| Formula | Space group | System | Functional | Calculated electronic band gap [eV] | observed |
|---|---|---|---|---|---|
| tantalum nitride | #194 | - | WC | 0.00 | TaN (ε, hexagonal, P-62m): band gap 0 eV (a metal, no gap) |
| tantalum phosphide | #109 | - | OFR2 | 0.00 | band gap 0 eV (metallic, no gap) |
| C<sub>9</sub>H<sub>11</sub>ClN<sub>2</sub>O | #2 | at 0.5 GPa | HSE06+D3 | 3.77 | - |
| Mg<sub>2</sub>Pt<sub>2</sub>ZnIn | #115 | at 8 GPa | HSE06 | 0.00 | - |
| Al<sub>3</sub>BAs<sub>4</sub> | #160 | - | rMGGAC | 1.17 | - |
| SnPtS<sub>4</sub> | #156 | -3% biaxial strain in the (0001) plane, other dimensions held | B3LYP | 1.95 | - |
| FePd<sub>2</sub>Au | #166 | - | PBEsol+DMFT | 0.00 | - |
| ScAgO<sub>2</sub> | #194 | on the lattice of LuAgO2 | HSE06 | 3.53 | unstrained ScAgO2 (R-3m): optical gap 3.8 eV (powder, diffuse reflectance) |